DFT results

Task: estimate the DD-RSH-CAM result for monoclinic ZrW2O8 (zirconium tungstate) [C2/m, monoclinic].
Answer: theoretical smallest direct gap 6.555 eV
In the lab, ZrW2O8 (P213) shows an optical gap of 4.0 eV (at an unstated temperature).

Task: estimate the PBEsol result for Zr2TaSn [Cmcm].
Answer: formation energy -0.3 eV per atom

Task: estimate the SevenNet-l3i5 (machine-learned potential) result for rhombohedral ZnSiSe3 [R-3, rhombohedral] (remark: without LO-TO splitting).
Answer: highest zone-center phonon frequency 333 cm⁻¹

Task: estimate the HSE06 result for triclinic SnGe7Si4 [P1, triclinic] (+1.6% biaxial strain in the (001) plane, other dimensions held).
Answer: theoretical band gap 0.6 eV

Q: What does LDA give for tetragonal CdHgC4N4S4 [I-4, tetragonal] (+1.5% uniaxial strain along [100])?
A: The volume is 18 Å³ per atom.

Task: estimate the r2SCAN result for tetragonal SrSiN2 [I-42d, tetragonal].
Answer: volume 13 Å³ per atom
Measurements on SrSiN2 (P21/c) find a volume of 13.81 Å³/atom (diffraction).

Q: What does r2SCAN+SOC give for rhombohedral ordered In0.5Ga0.5Sb [R3m, rhombohedral]?
A: The volume is 32 Å³ per atom.

Q: What does SevenNet-l3i5 (machine-learned potential) give for tetragonal ZnK2GeO4 [I-4, tetragonal]?
A: The elastic constant C44 is 33.48 GPa, the Poisson's ratio (Hill average) is 0.321, the longitudinal speed of sound in a polycrystal is 4.919 km/s, the transverse speed of sound in a polycrystal is 2.525 km/s and the elastic Debye temperature is 334.6 K.